Simulation summary

crystal & space group & system & experimental value & method & remark & result \\
\hline
SnSrF$_6$ & Fm-3m & - & - & HSE06 & - & calculated minimum vertical band gap 8.103 eV \\
CuAuSeS$_3$ & P2$_1$/m & - & - & MS0 & doubtful: it includes the strain energy of another functional's geometry & ΔH$_f$ -0.1 eV/atom \\
palmierite-type V$_2$Sr$_3$O$_8$ & - & In$_\text{Sr}$ (10-fold site), substituted fraction x = 1/6 & undoped V2Sr3O8 (R-3m): band gap 3.45 eV (powder, 295 K, UV-visible diffuse reflectance) & r2SCAN+D3(BJ)-ATM & doubtful: the moment doesn't fit the electron count, so bands are partly filled on this k-mesh & calculated maximum gap around the Fermi energy 1.349 eV; calculated energy gap between occupied and unoccupied states 0.000 eV \\
W$_2$V$_2$B$_3$C & Cm & - & - & rMS-RPBEl & - & D(E) averaged from about 0.4 eV below to about 0.4 eV above E$_F$ 0.453 states/eV per atom \\
Fe$_4$NbB$_2$ & - & (100) thin film, ~8 Å thick, indexed on the ordered crystal's axes, outermost Fe replaced by Os & - & PBEsol+DMFT & - & largest persistent d-electron local moment in the paramagnet 0.481 Bohr magnetons; instantaneous d-shell moment (maximum over sites) 1.820 Bohr magnetons; mass enhancement m*/m 1.307 \\
Ta2W3 & - & (001) film, about 8 Å thick ({100} on the underlying cubic axes) & - & HSE12s & - & work function 4.1 eV \\
ilmenite NiTiO3 & R-3 & Mo substituting for Ni, 1 in 8 & - & r2SCAN+rVV10 & not the ground state; doubtful: the result may have an error that comes from the set-up or the analysis & largest local magnetic moment (spin contribution) 1.772 Bohr magnetons \\
Cu$_7$Ir & Fm-3m & neutral C$_\text{i}$, 32-atom supercell, Cu-rich conditions & - & HSE06 & doubtful: it includes the strain energy of another functional's geometry & formation energy 1.7 eV \\
Cu$_2$MnMgS$_4$ & I-42m & (100)-oriented surface, 13.3 Å thick layer & - & r2SCAN+rVV10 & - & D(E) averaged from about 0.2 eV below to about 0.2 eV above E$_F$ 0.296 states/eV per atom; spin polarization around the Fermi energy 97.73 %; largest local magnetic moment (spin contribution) 4.055 Bohr magnetons \\
Rb2CdFCl3 & Immm & - & - & HSE12s & doubtful & harmonic mean of the directional hole effective masses 1.874 m_e \\
AlTi$_3$C$_2$ & P6$_3$/mmc & - & - & vdW-DF3-opt1 & - & D(E) averaged from about 0.4 eV below to about 0.4 eV above E$_F$ 0.330 states/eV per atom \\
VTiO$_4$ & C222$_1$ & (110)-oriented surface, 4.6 Å thick layer & - & WC & - & E$_{vac}$ − E$_{CBM}$ 5.1 eV \\
Ga$_3$InK$_4$S$_8$ & P1 & - & - & WC & - & calculated bandgap energy 2.5 eV \\
GaPO2S2 & P1 & I substituting for S (site 1 of 2), 1 in 12 & - & HSE06 & - & substitution energy 2.0 eV \\
ZnCd$_3$Se$_2$Te$_2$ & Amm2 & - & - & DD-r2SCANH & - & calculated maximum gap around the Fermi energy 1.614 eV; calculated energy gap between occupied and unoccupied states 1.614 eV \\
InAu$_2$Dy & Fm-3m & - & - & HSE06 & - & calculated bandgap energy 0.0 eV \\
Cd$_4$Mg$_2$Te$_3$Se$_3$ & P1 & - & - & PBEsol & - & CBM effective mass 0.10 m_e \\
Cu3Au-type SnPt$_3$ & - & Mo$_\text{Sn}$, substituted fraction x = 1/8 & - & r2SCAN+rVV10 & doubtful: it includes the strain energy of another functional's geometry & substitution energy 1.3 eV \\
PtPdRh$_2$O$_4$ & P2/m & - & - & r2SCAN-L & doubtful: it includes the strain energy of another functional's geometry & alloy formation enthalpy from the R-3m parent compounds RhPdO$_2$ and RhPtO$_2$ -0.826 meV atom⁻¹ \\
Ti$_2$HfBa$_3$O$_9$ & Amm2 & N$_\text{O}$ (next to 2 Ti), x_N = 11.1% & - & HSE06 & - & cell spin magnetic moment 1 Bohr magnetons; largest local magnetic moment (spin contribution) 0.659 Bohr magnetons \\
Co$_4$MoTi$_5$ & P4/mmm & neutral v$_\text{Ti}$ (site 2 of 3), supercell of 40 atoms & - & HISS & - & D(E) averaged from about 0.4 eV below to about 0.4 eV above E$_F$ 0.547 states/eV per atom \\
AlCu$_3$Ni$_4$ & I4/mmm & - & - & N12 & - & D(E) averaged from about 0.2 eV below to about 0.2 eV above E$_F$ 0.546 states/eV per atom \\
BiMgS$_2$Br & - & (100) thin film, ~13 Å thick, indexed on the ordered crystal's axes, outermost Bi replaced by La & - & WC & - & E$_{vac}$ − E$_{CBM}$ 1.7 eV \\
Al$_4$Ni$_2$PtRu & P4/mmm & Au$_\text{Ni}$ (site 1 of 2), substituted fraction x = 1/8 & - & LDA & doubtful: it includes the strain energy of another functional's geometry & substitution energy 1.1 eV \\
Pd$_2$RhV$_2$ & I4/mmm & - & - & r2SCAN & - & ΔH$_f$ -0.3 eV/atom \\
Ir$_8$V & I4/mmm & (100)-oriented surface, 8.1 Å thick layer & - & PBEsol & - & work function 4.9 eV \\
Ti2InS & R3m & neutral In vacancy, 28-atom cell & - & HISS & - & D(E) averaged from about 0.4 eV below to about 0.4 eV above E$_F$ 0.572 states/eV per atom \\
ZrCdF$_6$ & Fm-3m & (001)-oriented surface, 4.2 Å thick layer & - & GAM & - & VBM depth below vacuum 9.1 eV \\
2H-SnS2 & P-3m1 & - & - & rVV10 & - & CBM effective mass 0.38 m_e \\
Au$_2$Pd$_5$Sb & C2/m & neutral O$_\text{i}$, supercell of 32 atoms & - & HSE06 & - & D(E) averaged from about 0.4 eV below to about 0.4 eV above E$_F$ 0.295 states/eV per atom \\
W$_4$STe$_7$ & P3m1 & I$_\text{Te}$ (site 1 of 7), substituted fraction x = 1/28 & - & PBEsol & doubtful: it includes the strain energy of another functional's geometry & substitution energy 0.7 eV \\
TcCs$_2$Br$_6$ & - & (110) thin film, ~11 Å thick, indexed on the ordered crystal's axes, outermost Br replaced by I & - & HSE03 & doubtful: the cells may be in different spin or electronic states, so their differences needn't come from the stated change & D(E) averaged from about 0.2 eV below to about 0.2 eV above E$_F$ 0.469 states/eV per atom \\